First-principles data

crystal, space group, system, lab value, method, remark, conduction-band effective mass [m_0]
moissanite-6H (carborundum), -, +1% strain applied along the [11-20] axis, "unstrained SiC (6H, P63mc): electron mass 0.61 m_e", WC, "doubtful: the k-points may have missed a band edge, or a crossing of bands", 0.49
cubic Ba2BiTaO6, Fm-3m, +2% uniaxial strain along [111], -, GGA-PBE, -, 0.58
ordered Ge0.5Si0.5O2, "Cc, monoclinic", ε_biax = -1% in the (100) plane, -, GGA-PBEsol, -, 0.53
ordered Sc0.5In0.5N, "P3m1, trigonal", -, -, LDA+SOC, -, 0.20
HfPtS4, "P2/m, monoclinic", -3.6% biaxial (100) strain at constant perpendicular cell length, -, rev-vdW-DF2, doubtful, 0.61
ordered In0.6Ga0.4N, "C2/m, monoclinic", -, -, GGA-PBE, -, 0.22
Zn2Cd4SeTe5, "Pmm2, orthorhombic", -, -, r²SCAN, -, 0.10
CsKTeCl6, "F-43m, cubic", +4.5% biaxial (111) strain at constant perpendicular cell length, -, GGA-PBE, doubtful, 0.78
NaLiSe, "F-43m, cubic", ε_biax = -1.5% in the (001) plane, -, DFT-LDA, -, 0.25
InAl2P2As, "P3m1, trigonal", under +2.25% shear between [1-100] and [11-20], -, DFT-LDA, -, 0.34
monoclinic hafnium dioxide, "P21/c, monoclinic", -, -, PW91+U, -, 1.48
BaCaTi2O6, "Pm, monoclinic", under 8 GPa pressure, -, GGA-PBEsol, -, 0.56
magnesium tetrahydroaluminate (MgAl2H8), -, "2D form, under an in-plane biaxial strain of +1%", -, LAK, doubtful, 0.40
Ta2O5, Pmmn, -0.75% uniaxial strain along [010], -, GGA-PBE, -, 0.49
PbZnNCl, "P3m1, trigonal", +3% biaxial (0001) strain at constant perpendicular cell length, -, TASK, -, 0.45
BaLaAlO4, "I4mm, tetragonal", -, -, GGA-PBE, -, 0.65
InGaSe2, P-6m2, -0.8% biaxial strain in the (0001) plane, -, PBE+D3(BJ), -, 0.09
ordered Si0.5Ge0.5, "I-4m2, tetragonal", ε_biax = -0.8% in the (001) plane, -, GFN1-xTB (tight binding), doubtful: the gap is so narrow that the bands may be inverted, 0.32
Hf2SnGeO8, "Immm, orthorhombic", -, -, r²SCAN+rVV10, -, 0.37
Cd5Hg2S7, "R3m, rhombohedral", -, -, GGA-PBEsol, -, 0.05
InAg7S4, "C2/m, monoclinic", -, -, DFT-LDA, doubtful: the gap is so narrow that the bands may be inverted, 0.14
Al4As3Sb, R3m, at 2 GPa, -, GGA-PBE, -, 0.33
CaGeF4, "P4/nmm, tetragonal", -, -, PBE+D3(BJ), -, 0.78
NaYbSe2, R-3m, -, -, mBJ+SOC, -, 0.54
boron nitride (BN), "P-6m2, hexagonal", ε_biax = +4.5% in the (0001) plane, -, rev-vdW-DF2, doubtful, 1.01
ordered In0.75Ga0.25P, "Pmm2, orthorhombic", +3% biaxial (001) strain at constant perpendicular cell length, -, r²SCAN, -, 0.07
titania (TiO2), "Fm-3m, cubic", lattice fixed to that of ZrO2, "unstrained TiO2 (anatase, I41/amd): electron mass 1 m_e (single crystal)", GGA-PBE, -, 0.97
Zn3InGaO6, "R3m, rhombohedral", -, Zn3InGaO6 (R-3m): electron mass 0.2 m_e (Seebeck coefficient against carrier density), DFT-LDA, -, 0.20
Sr2HfTiO6, "Pmm2, orthorhombic", ε_biax = -1.2% in the (001) plane, -, GGA-PBEsol, -, 1.97
MgZn6O7, R3m, "+3% biaxial strain in the (0001) plane, other dimensions held", -, PBEsol+D3(BJ), -, 0.16
Mg2Zn2SeTe3, "Pm, monoclinic", -, -, GGA-PBEsol, -, 0.11
K2O6BrCl, R3m, "+3.6% uniaxial strain along [1-100], other dimensions held", -, DFT-LDA, -, 1.04